At the PET-OMat-S (machine-learned potential) level, CdMgSSe (P3m1) shows an average volume per atom of 26.4 A^3/atom.
In experiments on CoFe (Pm-3m), a = 2.857 Å (CsCl type) and the density is 8.2 g/cm³ (wairauite). According to DFT (PBE), B2 CoFe has a unit-cell parameter a of 2.850 Å, a density of 8.232 g/cm3, a mean nearest-neighbour distance of 2.468 Å, a distance from iron to the closest atom in its first coordination shell of 2.468 Å and a longest Fe bond length in the first coordination shell of 2.468 Å.
According to r2SCAN meta-GGA, ZrTiSi$_{2}$O$_{8}$ (P321) (P321 order with 100% unlike pairs) has an average volume per atom of 19.4 A^3/atom.
According to DFT (PBE), VAl$_{3}$O$_{6}$ (R3) (-3% biaxial strain in the (0001) plane, other dimensions held) (remark: doubtful) has an E(ε) − E(0) of 31.04 meV per atom.
At the MACE-MPA-0 (machine-learned potential) level, CoPtCu (P3m1) (+0.8% biaxial strain in the (0001) plane) shows an average volume per atom of 13.4 A^3/atom.
Experiment gives Co (Fm-3m) a volume of 11.17 Å³/atom (diffraction). According to DFT (PBE), Co (Fm-3m) has an average volume per atom of 10.9 A^3/atom.
According to GFN1-xTB (tight binding), NbWS4 (Cm) has a N(E) within ~0.2 eV of E$_{F}$ of 0.710 states/eV per atom.
At the DFT (PBE) level, Sn$_{5}$S$_{2}$Se$_{3}$ (R-3m) shows an average volume per atom of 26.6 A^3/atom.
According to DFT (PBE), SnSi7Ge8 (Cm) has a formation energy per atom of 0.04 eV/atom.
At the DFT (PBE) level, orthorhombic iron disulfide (-2% biaxial strain in the (001) plane) (remark: doubtful) shows a hole conductivity effective mass (directional harmonic mean) of 0.868 m_0.
At the DFT (PBEsol) level, Y$_{2}$GaAlO$_{6}$ (P-6m2) (remark: without LO-TO splitting) shows a highest Γ-point phonon frequency of 810 cm⁻¹.
According to DFT (PBEsol), CuInB$_{2}$C$_{2}$ (P-3m1) has a N(E) within ~0.2 eV of E$_{F}$ of 0.184 states/eV per atom.